Simulation summary

Within PBEsol, MgCa2TeO6 in Fm-3m is found to have a calculated band gap E_g of 2.9 eV.

PtVS2Se2 in C2/m (under uniaxial strain of +3% in the [001] direction, other dimensions fixed) was studied in r2SCAN+rVV10, where its density of states within about 0.2 eV of the Fermi energy equals 0.388 states/eV per atom, its spin polarisation in the vicinity of the Fermi level equals 56.74 % and its largest local spin magnetic moment μ_spin equals 1.470 μ_B.

Within RPBE, HfCu in Pm-3m is found to have an atomic volume of 17 Å³/atom.

Within HSE06@PBE, Hf3S5Se in P3m1 is found to have a calculated band gap E_g of 1.3 eV. Measurements on Hf3S5Se (alloy, P-3m1) find a band gap of 1.73 eV (300 K, optical absorption edge).

Within PBEsol, RbKNb2O6 in P4/mmm (-1.6% uniaxial strain along [001]) is found to have an atomic volume of 13 Å³/atom.

Within PBEsol, Ga6Se7 in P2_1/m (remark: doubtful) is found to have a smallest first-neighbour distance of selenium of 2.478 Å and a d_max from Se to its first coordination shell of 2.766 Å.

Within PBE, ZrTi3CrN5 in I4mm is found to have a density of 5.878 g/cm^3, an average nearest-neighbor distance ⟨d_NN⟩ of 2.075 Å, a unit-cell parameter a of 3.065 Å, a lattice parameter c of 21.45 Å and a ⟨d⟩ from the Cr site to its 6 NNs of 2.153 Å.

ordered Sn0.75Si0.25 in P-4m2 was studied in r²SCAN, where its unit-cell parameter a equals 4.438 Å, its lattice parameter c equals 6.314 Å, its density equals 5.130 g/cm^3, its average nearest-neighbor distance ⟨d_NN⟩ equals 2.687 Å, its smallest first-neighbour distance of silicon equals 2.649 Å and its d_max from Si to its first coordination shell equals 2.649 Å.

A sheet of Re3Te2Se2Br was studied in HSE06@PBE, where its calculated band gap E_g equals 1.5 eV.

Pb2SeTe in P3m1 was studied in PBE (remark: without LO-TO splitting), where its highest phonon wavenumber at q = 0 (without LO–TO splitting) equals 114 cm⁻¹.

NiCo7Fe8 in P4/mmm was studied in r²SCAN (remark: doubtful: it includes the strain energy of another functional's geometry), where its heat of formation equals -0.2 eV per atom.

Within PBEsol, Sn (tin) in P6/mmm is found to have a density of 7.342 g/cm^3, an average nearest-neighbor distance ⟨d_NN⟩ of 3.001 Å, a unit-cell parameter a of 3.214 Å, a lattice parameter c of 3.001 Å and a ⟨d⟩ from the Sn site to its 8 NNs of 3.161 Å. Experiment gives Sn (white tin, I41/amd) a density of 7.29 g/cm³ (288 K).

Within HSE06@PBE, CaB2SnO6 in R-3 (at 6 GPa) is found to have a calculated minimum direct band gap of 6.482 eV.

Within PET-OMat-S+D3(BJ) (machine-learned potential), PF5 (phosphorus(V) fluoride) in I4/m is found to have an elastic modulus C44 of 14.44 GPa and a VRH Poisson's ratio of 0.237.

Within r²SCAN, YbNaS2 in R-3m (remark: 4f levels left out) is found to have a calculated minimum direct band gap of 3.703 eV.

Within MACE-MPA-0 (machine-learned potential), TiFe2CaO6 in R3 is found to have an atomic volume of 11 Å³/atom.

Within PET-OMat-S (machine-learned potential), SnFe4Zr2C in P4/mmm is found to have a heat of formation of 0.4 eV per atom.

Sb2O3 (antimony(III) oxide) in P-3m1 (pressurized to 3 GPa) was studied in PBE, where its unit-cell parameter a equals 3.789 Å, its lattice parameter c equals 5.660 Å, its density equals 6.878 g/cm^3, its average nearest-neighbor distance ⟨d_NN⟩ equals 2.269 Å and its ⟨d⟩ from the Sb site to its 7 NNs equals 2.408 Å. When Sb2O3 (phase not stated) at ambient pressure is measured, the density is 5.82 g/cm³.

Within PBE, ordered TaAs0.5P0.5 in Imm2 (under biaxial strain of +1% in the (001) plane) is found to have a d_max from P to its first coordination shell of 2.584 Å and a lattice strain Δd/d_0 of the (001) planes of -0.932 %.

cubic calcium fluoride (uniaxially strained by +0.5% along [001]) was studied in PBE, where its strain energy equals 0.051 meV atom⁻¹ and its stress along the uniaxial loading direction (positive for tension) equals 0.680 GPa.

FeMoB in Fmmm (under biaxial strain of +3% in the (001) plane) was studied in LDA, where its density of states within about 0.4 eV of the Fermi energy equals 0.803 states/eV per atom and its largest local spin magnetic moment μ_spin equals 1.733 μ_B.

zinc-blende cuprous chloride was studied in PET-OMat-S (machine-learned potential), where its modulus of rigidity (Hill average) equals 9.87 GPa, its VRH-averaged elastic modulus E equals 27.84 GPa, its elastic modulus C11 equals 59.22 GPa, its elastic modulus C12 equals 48.24 GPa, its elastic modulus C44 equals 14.60 GPa and its VRH Poisson's ratio equals 0.411. Experiment gives it a shear modulus of 8.9 GPa, a Young's modulus of 24.8 GPa, a C11 of 45.5 GPa (cubic), a C12 of 36.3 GPa (cubic, single crystal, 298 K), a C44 of 15.7 GPa (cubic ZnS structure) and a Poisson's ratio of 0.396 (zincblende, Hill average from single-crystal stiffnesses, ultrasonic pulse).

Within SevenNet-l3i5 (machine-learned potential), LuLaMgGe2 in Cmmm is found to have an atomic volume of 24 Å³/atom.

Within PBEsol, Pb2ZrTiO6 (PZT 50/50) in I4mm (uniaxially strained by +1.6% along [001]) is found to have an atomic volume of 13 Å³/atom.